First-principles data

DFT-PBEsol run on PdNiSTe (P3m1) finished: volume = 17.2 Å³/atom
PET-OMAD-S (machine-learned potential) run on Ga2AlInAs2Sb2 (Pm), (2,2) superlattice finished: volume = 26.9 Å³/atom
PET-OMat-S (machine-learned potential) run on body-centered cubic V finished: volume = 13.4 Å³/atom; vs lab value: volume 13.82 Å³/atom (diffraction)
AM05 run on TaInSeS (Pmc21), (2,2) superlattice finished: volume = 22.0 Å³/atom